{"formula": "Ca2Pd", "sg": "Fm-3m", "xc": "DFT-PBEsol", "electron-phonon-coupling-weighted log-average phonon energy [meV]": 9.5, "product λ⟨ω²⟩ of EPC constant and mean square phonon frequency [meV²]": 21}
{"formula": "Pd2PbBi", "sg": "P-6m2", "xc": "DFT-r2SCAN", "volume per atom [Å³/atom]": 22.3}
{"formula": "Mg5Ga3", "sg": "I4/mcm", "xc": "a learned potential, on a structure that the potential relaxed and DFT didn't", "volume of the MLFF-optimized structure without DFT optimization [Å³/atom]": 20.06, "ΔE_f with both energy and relaxation from an ML potential instead of DFT [eV/atom]": -0.099, "machine-learned force field energy above the hull of competing phases (MLFF-optimised geometry, not optimised by DFT) [meV atom⁻¹]": 37}
{"formula": "MgSeS", "sg": "Pmn21", "xc": "r²SCAN+rVV10", "volume per atom [Å³/atom]": 21.0}
{"formula": "Pb7O4(BO3)Br3", "sg": "C2/c", "xc": "HSE06, on the structure from r²SCAN", "electronic contribution to the relative permittivity at the HSE06 level": 4.78}
{"formula": "C15 Laves phase CeIr2", "xc": "DFT-r2SCAN", "remark": "the magnetic order is undecided", "maximum local moment m_max [μB]": 0.36, "saturation magnetization [T]": 0.08, "magnitude of the spin polarization at the Fermi level [%]": 4, "FM stabilisation energy against the most favourable competing order [meV per magnetic atom]": 3}
{"formula": "CaB2C6", "sg": "P6/mmm", "xc": "r²SCAN+rVV10", "formation energy [eV/atom]": -0.21}
{"formula": "B2O3", "sg": "Fdd2", "xc": "DFT-r2SCAN", "electronic contribution to the dielectric constant": 2.44, "frequency of the lowest-lying optic mode at the zone centre [cm^-1]": 50, "highest Γ-point phonon frequency including LO–TO splitting [cm^-1]": 1627}
{"formula": "GaOCl", "sg": "Pca2_1", "xc": "a calculation of effective masses (r²SCAN on HSE06+D3's structure, without spin-orbit coupling)", "average effective mass of holes [m_0]": 3.10, "electron density-of-states effective mass [m_0]": 0.47, "smallest principal value of the conduction-band effective mass tensor [m_0]": 0.38, "effective electron mass m_n* in the direction of largest mass [m_0]": 0.65, "CB to CB+1 separation ΔE at the CBM k-point [eV]": 3.17, "hole density-of-states effective mass [m_0]": 4.22}
{"formula": "ilmenite TiSnO3", "xc": "the Bethe-Salpeter equation (on r²SCAN's bands)", "BSE-calculated electron–hole binding energy of the lowest-lying spin-singlet exciton [eV]": 0.227, "splitting between the lowest singlet and the lowest bright exciton [meV]": 0.000, "energy of the lowest singlet exciton relative to the lowest triplet [meV]": 9.7}
{"formula": "Mg2Cd", "sg": "I4_1/amd", "xc": "r²SCAN, from the optical spectrum", "ω_p,intra [eV]": 7.44}
{"formula": "BaFeO2F", "sg": "P4/mmm", "xc": "DFT-r2SCAN", "CBM effective mass [m_0]": 11.95}
{"formula": "RbInSi2S6", "sg": "I4/mcm", "xc": "r²SCAN+rVV10", "pressure dependence of the mean index of refraction d⟨n⟩/dP [10⁻³ per GPa]": 77.97, "maximum stress-optic coefficient [per TPa]": 65.6, "highest AO figure of merit for longitudinal acoustic waves [10⁻¹⁵ s³/kg]": 149.18, "maximum Brillouin figure of merit n⁷p²/(ρv) [10⁻⁹ m² s/kg]": 1471.6}
{"formula": "Y8C3I10", "sg": "C2/m", "xc": "r²SCAN+rVV10", "ρ_calc [g cm⁻³]": 5.35, "energy relative to competing phases [meV atom⁻¹]": 22, "cohesive energy (E_coh) [eV/atom]": 4.74, "DOS at E_F [per eV per atom]": 0.24}
{"formula": "BaBiO2Cl", "sg": "Cmcm", "xc": "DFT-HSE06", "computed direct band gap [eV]": 4.36, "measured": "band gap = 3.71 eV (powder, UV-vis diffuse reflectance)"}
{"formula": "LiPbF3", "sg": "R3c", "xc": "r²SCAN with spin-orbit coupling", "electronic band gap E_g at the r²SCAN+SOC level [eV]": 4.47}
{"formula": "TcRh5", "sg": "P4/mmm", "xc": "DFT-PBEsol", "square-wire resistivity ρ (w = 8 nm, T = 300 K) [μΩ cm]": 11.5}
{"formula": "Ba3Ga2TiO8", "sg": "Pc", "xc": "DFT-r2SCAN", "volume per atom [Å³/atom]": 14.7}
{"formula": "LuMgIn2", "sg": "P4/mmm", "xc": "DFT-r2SCAN", "line resistivity at 8 nm linewidth and 300 K (square cross-section, r2SCAN) [μΩ cm]": 25.7}
{"formula": "Li2Sc3O5", "sg": "C2/m", "xc": "DFT-r2SCAN", "spectral width of the transparent region above the lowest plasmon frequency [eV]": 3.30, "width of the spectral range with hyperbolic behavior [eV]": 0.31, "CIELAB chroma": 47, "CIELAB lightness": 50, "CIE a*": 24, "b* value": 41}
{"formula": "BaUO2Br6", "sg": "P1", "xc": "DFT-r2SCAN", "formation energy [eV/atom]": -1.95}
{"formula": "Mg3ZnTe", "sg": "R3m", "xc": "r²SCAN+rVV10", "volume per atom [Å³/atom]": 23.2}
{"formula": "LuTi2O5Br", "sg": "Cm", "xc": "DFT-HSE06", "computed band gap [eV]": 4.19}
{"formula": "BaLa2O4", "sg": "Pnma", "xc": "HSE06, of the electrons alone, at long wavelengths", "optical birefringence": 0.039, "index of refraction": 1.991}
{"formula": "Ba3Th3Sb2As4", "sg": "P-3m1", "xc": "r²SCAN+rVV10", "ρ_calc [g cm⁻³]": 6.83, "energy relative to competing phases [meV atom⁻¹]": 16, "cohesive energy (E_coh) [eV/atom]": 5.10}
{"formula": "ZrBi2", "sg": "I4/mcm", "xc": "linear response in PBEsol", "λ": 0.17}
{"formula": "CaRu2P2", "sg": "I4/mmm", "case": "wavelength: 633, thickness: 10", "xc": "r²SCAN, for the best-conducting or the mean polarisation", "first plasmon energy E_p (best-conducting or mean polarisation) [eV]": 20.27}
{"formula": "NaCaSb", "sg": "Pnma", "xc": "HSE06+D3", "magnetization M [Bohr magnetons per atom]": 0.00}
{"formula": "K2NaBa2Bi3", "sg": "I-42m", "xc": "r²SCAN+rVV10", "volume per atom [Å³/atom]": 40.9}
{"formula": "Ca3Au4Ga7", "sg": "Immm", "xc": "DFT-r2SCAN", "volume per atom [Å³/atom]": 19.5}
{"formula": "Heusler Ru2NbGa", "sg": "Fm-3m", "xc": "DFT-r2SCAN", "volume per atom [Å³/atom]": 14.6}
{"formula": "HgPSeS2", "sg": "P-1", "xc": "DFT-HSE06", "computed direct band gap [eV]": 2.33}